1. Na₂ZnGe₂Se₆ (space group No. 140): DFT (PBEsol) calculated energy gap 1.20 eV; vs lab value: Na2ZnGe2Se6 (tetragonal): band gap 2.36 eV
2. PbCl2-type thorium(IV) sulfide (space group No. 62): hybrid DFT (HSE06) calculated energy gap 1.77 eV
3. InSb₂S₄Cl (space group No. 12), on the r2SCAN+rVV10 structure: PBE0 calculated energy gap 2.80 eV; vs lab value: band gap 1.8 eV (UV-vis diffuse reflectance)
4. ZnB₁₂O₁₄(OH)₁₀ (space group No. 14), on the r2SCAN+rVV10 structure: PBEsol-1/2 calculated energy gap 8.89 eV
5. pyrite-type manganese diselenide, on the r2SCAN structure: r2SCAN0 calculated energy gap 2.59 eV
6. lanthanum copper oxytelluride (LaCuOTe) (space group No. 129): vdW-DF3-opt2 calculated energy gap 1.17 eV; vs lab value: band gap 2.4 eV (powder, optical measurement)
7. altaite (lead(II) telluride), on the r2SCAN+rVV10 structure: LC-ωPBE calculated energy gap 4.80 eV; vs lab value: band gap 0.31 eV (direct)
8. cubic RbBH4 (space group F-43m): HSEsol calculated energy gap 7.17 eV
9. rutile-type manganese difluoride: RPBE calculated energy gap 2.55 eV; vs lab value: band gap 9.0 eV (rutile)
10. vacancy-ordered double perovskite cesium hexabromotellurate: hybrid DFT (HSE06) calculated energy gap 2.79 eV; vs lab value: optical gap 2.2 eV (optical)
11. KInS₂ (space group No. 15): B3LYP calculated energy gap 3.28 eV
12. Sr₂Si₅N₈ (space group No. 31), on the r2SCAN structure: B3LYP calculated energy gap 4.90 eV; vs lab value: optical gap 4.4 eV (approximate, reflection spectrum)
13. potassium trihydrogen selenite (KH₃Se₂O₆) (space group No. 60), on the r2SCAN+rVV10 structure: DD-RSH-CAM with spin-orbit coupling calculated energy gap 8.28 eV; vs lab value: optical gap 4.88 eV (single crystal, 293 K, optical absorption edge)
14. Zn2In2S5 (space group R3m): r2SCAN+D3 calculated energy gap 0.39 eV; vs lab value: band gap 2.62 eV (IIIa, 300 K, direct, E perpendicular to c, reflection)
15. LiBaB₉O₁₅ (space group No. 167): HSEsol calculated energy gap 7.42 eV
16. Tl₂CeP₂S₇ (space group No. 14), on the r2SCAN+rVV10 structure: hybrid DFT (HSE06) calculated energy gap 3.12 eV
17. rock salt silver(I) fluoride: vdW-DF2 calculated energy gap 0.00 eV; vs lab value: band gap 2.8 eV (rocksalt, indirect)
18. half-Heusler titanium cobalt antimonide: r2SCAN+D4 calculated energy gap 1.21 eV
19. Ba₅(BO₃)₃F (space group No. 62), on the r2SCAN structure: HSE06 with spin-orbit coupling calculated energy gap 5.68 eV; vs lab value: optical gap 5.42 eV (orthorhombic, Sr5(BO3)3F type, single crystal, 80 K, optical absorption)
20. rubidium calcium fluoride (RbCaF₃) (space group No. 221): B3LYP calculated energy gap 8.71 eV; vs lab value: band gap 10.9 eV
21. Ag2WO4 (space group Pnn2): vdW-DF3-opt2 calculated energy gap 1.63 eV; vs lab value: optical gap 3.22 eV (at an unstated temperature, on a commercial sample)
22. Ba2ZrS4 (space group I4/mmm): r2SCAN+D4 calculated energy gap 0.91 eV
23. cubic silicon pyrophosphate (space group No. 205): PBE0 calculated energy gap 8.75 eV
24. kotoite-type magnesium orthoborate: DFT (PBE) calculated energy gap 5.15 eV